optB88-vdW gives AgNi2Al (space group F-43m) (at 3 GPa) a computed bandgap of 0.00 eV.

GFN1-xTB (tight binding) gives Mo2 Se8 Ta1 W1 (space group Pmm2) (+2.25% equibiaxial strain in (010), other strain components zero) a computed bandgap of 0.00 eV.

WC predicts that a nanosheet of F1 Rb1 has a computed bandgap of 4.86 eV.

HSE06@PBE gives Cd5 Mg1 S6 (space group P3m1) (using the MgCd5Se6 cell parameters) a computed bandgap of 1.94 eV.

GW (G0W0 from PBEsol) predicts that Hf1 O4 Zr1 (space group Cmmm) (under uniaxial strain of +1% in the [001] direction) has a computed bandgap of 5.25 eV.

PBE+D3(BJ) predicts that 3R-MoS2 (space group R3m) (at 2 GPa) has a computed bandgap of 0.63 eV.

DFT-PBEsol gives Al1 Cu2 Ga1 O4 (space group P-3m1) (under uniaxial strain of -1% in the [0001] direction) a computed bandgap of 1.43 eV. Measurements on unstrained CuAl0.5Ga0.5O2 (alloy, R-3m) find a band gap of 2.84 eV (optical absorption).

optB88-vdW gives Co1 Cr2 Ga1 (space group Fm-3m) a computed bandgap of 0.00 eV.